Simulation summary

FeBeF₄ [I-4] by r2SCAN+U (remark: the magnetic order is undecided) -> largest atom-resolved magnetic moment 3.38 μB, magnetic polarization J 0.46 T, ferromagnetic stabilization energy relative to the lowest competing magnetic order 0.0 meV per magnetic atom
FeLi₃F₅ [I4₁] by r2SCAN+U (remark: the magnetic order is undecided) -> largest atom-resolved magnetic moment 3.45 μB, magnetic polarization J 0.52 T
U₂TlKO₆ [Fm-3m] by r2SCAN -> largest atom-resolved magnetic moment 0.92 μB, magnetic polarization J 0.00 T, ferromagnetic stabilization energy relative to the lowest competing magnetic order -15 meV per magnetic atom
AlIrNiFe₂ [I4mm] by r2SCAN -> largest atom-resolved magnetic moment 3.16 μB, magnetic polarization J 1.31 T, modulus of the electron spin polarization P(E_F) 67 %, ferromagnetic stabilization energy relative to the lowest competing magnetic order 7 meV per magnetic atom
MnFeB2 [P21/m] by r2SCAN -> largest atom-resolved magnetic moment 2.17 μB, magnetic polarization J 1.48 T, modulus of the electron spin polarization P(E_F) 17 %, ferromagnetic stabilization energy relative to the lowest competing magnetic order 59 meV per magnetic atom [lab value: MnFeB2 (alloy, Pnma): saturation moment per atom = 0.6816 μB (magnetometry)]
W₂EuSi₂N [P4/mmm] by r2SCAN -> largest atom-resolved magnetic moment 6.61 μB, magnetic polarization J 0.82 T, modulus of the electron spin polarization P(E_F) 33 %, ferromagnetic stabilization energy relative to the lowest competing magnetic order 7 meV per magnetic atom
Fe₅O₈ [F-43m] by r2SCAN+U -> largest atom-resolved magnetic moment 3.83 μB, magnetic polarization J 1.11 T, modulus of the electron spin polarization P(E_F) 100 %, ferromagnetic stabilization energy relative to the lowest competing magnetic order -128 meV per magnetic atom
cobalt(IV) fluoride [R-3] by r2SCAN+U -> largest atom-resolved magnetic moment 2.30 μB, magnetic polarization J 0.54 T, ferromagnetic stabilization energy relative to the lowest competing magnetic order 7 meV per magnetic atom
Pt₃LaB₂ [P6/mmm] by r2SCAN (remark: the magnetic order is undecided) -> largest atom-resolved magnetic moment 0.12 μB, magnetic polarization J 0.00 T, modulus of the electron spin polarization P(E_F) 0.0 %, ferromagnetic stabilization energy relative to the lowest competing magnetic order -3 meV per magnetic atom
potassium osmate(VI) [P-62m] by r2SCAN -> largest atom-resolved magnetic moment 0.62 μB, magnetic polarization J 0.00 T, ferromagnetic stabilization energy relative to the lowest competing magnetic order -183.7 meV per magnetic atom
double perovskite RhMgLa₂O₆ by PBE -> largest atom-resolved magnetic moment 0.47 μB, magnetic polarization J 0.09 T, modulus of the electron spin polarization P(E_F) 96 %, ferromagnetic stabilization energy relative to the lowest competing magnetic order 9 meV per magnetic atom
RhNiF₆ [R-3] by r2SCAN -> largest atom-resolved magnetic moment 1.77 μB, magnetic polarization J 0.37 T, ferromagnetic stabilization energy relative to the lowest competing magnetic order 12 meV per magnetic atom
AlFe₃Sc₂ [P6₃/mmc] by r2SCAN -> largest atom-resolved magnetic moment 2.42 μB, magnetic polarization J 0.00 T, modulus of the electron spin polarization P(E_F) 0.0 %, ferromagnetic stabilization energy relative to the lowest competing magnetic order -23 meV per magnetic atom
Ni2VSe4 [C2/m] by r2SCAN -> largest atom-resolved magnetic moment 1.54 μB, magnetic polarization J 0.00 T, modulus of the electron spin polarization P(E_F) 0.0 %
EuPtAl [Pnma] by r2SCAN -> largest atom-resolved magnetic moment 6.72 μB, magnetic polarization J 1.31 T, modulus of the electron spin polarization P(E_F) 32 %, ferromagnetic stabilization energy relative to the lowest competing magnetic order 6 meV per magnetic atom
OsGaSr₂O₆ [R-3m] by r2SCAN+rVV10 -> largest atom-resolved magnetic moment 1.29 μB, magnetic polarization J 0.29 T
MnSrLi₃N₃ [R-3] by r2SCAN -> largest atom-resolved magnetic moment 1.70 μB, magnetic polarization J 0.00 T, ferromagnetic stabilization energy relative to the lowest competing magnetic order -90 meV per magnetic atom
Rh₅NiSc₂B₂ [P4/mbm] by r2SCAN -> largest atom-resolved magnetic moment 1.00 μB, magnetic polarization J 0.15 T, modulus of the electron spin polarization P(E_F) 8 %, ferromagnetic stabilization energy relative to the lowest competing magnetic order 25 meV per magnetic atom
Ga₂Pt₇Ir₂Mn₈ [I4mm] by r2SCAN -> largest atom-resolved magnetic moment 4.05 μB, ferromagnetic stabilization energy relative to the lowest competing magnetic order -134.3 meV per magnetic atom
L10 FePt [P4/mmm] by r2SCAN -> largest atom-resolved magnetic moment 3.29 μB, magnetic polarization J 1.49 T, modulus of the electron spin polarization P(E_F) 56 %, ferromagnetic stabilization energy relative to the lowest competing magnetic order 24 meV per magnetic atom [lab value: ordered moment = 2.8 μB (for Fe, by neutron diffraction, on a bulk sample), net moment = 1.7 μB/atom]
KUN2 [R-3m] by r2SCAN -> largest atom-resolved magnetic moment 0.94 μB, magnetic polarization J 0.00 T, ferromagnetic stabilization energy relative to the lowest competing magnetic order -10 meV per magnetic atom
CuAgF₄ [P2₁/c] by r2SCANh -> largest atom-resolved magnetic moment 0.82 μB, magnetic polarization J 0.00 T, ferromagnetic stabilization energy relative to the lowest competing magnetic order -8 meV per magnetic atom
VMn₂NiO₆ [P1] by r2SCAN+U+rVV10 -> largest atom-resolved magnetic moment 4.01 μB, magnetic polarization J 0.00 T, ferromagnetic stabilization energy relative to the lowest competing magnetic order -13 meV per magnetic atom
MnBO3 [Pnma] by PBE -> largest atom-resolved magnetic moment 3.34 μB, magnetic polarization J 0.99 T, modulus of the electron spin polarization P(E_F) 100 %, ferromagnetic stabilization energy relative to the lowest competing magnetic order 7 meV per magnetic atom